DFT results

Crystal	Space group	Case	Functional	Remark	Highest optical phonon frequency at Γ [cm-1]	experimental value
Al2O2Se	I4/mmm	-	DFT-PBE	without LO-TO splitting	702	-
zinc indium sulfide	I-4	-	PBE+D3	without LO-TO splitting	327	-
AlGaAs2	P-4m2	-3% biaxial strain in the (001) plane	DFT-PBEsol	without LO-TO splitting	404	-
SbVC2	R3m	-	DFT (LDA)	without LO-TO splitting	731	-
ThOs2Si2	I4/mmm	-1.5% uniaxial strain along [001]	DFT-r2SCAN	without LO-TO splitting	422	-
germanium selenide	-	two-dimensional structure, -3% biaxial strain in its plane	RPBE	doubtful: it relaxed to a cell whose proportions differ from the given one's by over 8%; without LO-TO splitting	225	-
alpha-lithium iodate	-	+3% uniaxial strain along [0001]	DFT-PBEsol	without LO-TO splitting	778	unstrained LiIO3 (P63): highest zone-centre phonon 848 cm⁻¹ (single crystal, E1 polar mode, Raman)
Sn2STe	-	two-dimensional structure, +2% biaxial strain in its plane	DFT-PBE	without LO-TO splitting	276	-
FeMnSr2O6	P4/mmm	-	PET-OMat-S (machine-learned potential)	without LO-TO splitting	566	-
L10 NiFe	P4/mmm	-	DFT-PBEsol	without LO-TO splitting	300	-
beta-H2NiO2	-	-	rev-vdW-DF2	without LO-TO splitting	3596	highest zone-centre phonon 3634 cm⁻¹ (powder, FTIR spectroscopy)
Pd3AgCoIn	P3m1	-	MACE-MPA-0 (machine-learned potential)	without LO-TO splitting	176	-
potassium magnesium hydride	Pm-3m	-0.75% biaxial strain in the (001) plane	DFT-r2SCAN	without LO-TO splitting	1251	-
PtCo	Pm-3m	-	MEAM (force field)	without LO-TO splitting	302	-
InGaN2	P3m1	-	DFT-r2SCAN	without LO-TO splitting	661	-
Cd2SSe	P-4m2	+1.5% biaxial strain in the (001) plane	PET-OMat-S (machine-learned potential)	without LO-TO splitting	228	-
WTaSi4	Cmmm	-0.75% uniaxial strain along [001]	DFT-r2SCAN	without LO-TO splitting	407	-
CuPtMn	P3m1	-	PET-OMat-S (machine-learned potential)	not the ground state; without LO-TO splitting	251	-
lutetium nitride	Fm-3m	-	DFT-PBE	doubtful; without LO-TO splitting	207	LuN (Fm-3m): highest zone-centre phonon 273 cm⁻¹ (film, far-infrared FTIR)
HgCd2S2Se	P3m1	-	MACE-MPA-0 (machine-learned potential)	without LO-TO splitting	261	-
CuPt-type GaInP2	-	at 4.5 GPa	PET-OMat-S+D3(BJ) (machine-learned potential)	without LO-TO splitting	381	GaInP2 (alloy, F-43m) at ambient pressure: highest zone-centre phonon 372 cm⁻¹ (infrared transmission)
ZrSnO3	R3m	+1% biaxial strain in the (0001) plane, other dimensions held	PBE+D3(BJ)-ATM	without LO-TO splitting	548	-
Sn2CaBaO6	P4/mmm	-	DFT-PBE	without LO-TO splitting	741	-
VNb2TaN4	R3m	-	PET-OMat-S (machine-learned potential)	without LO-TO splitting	577	-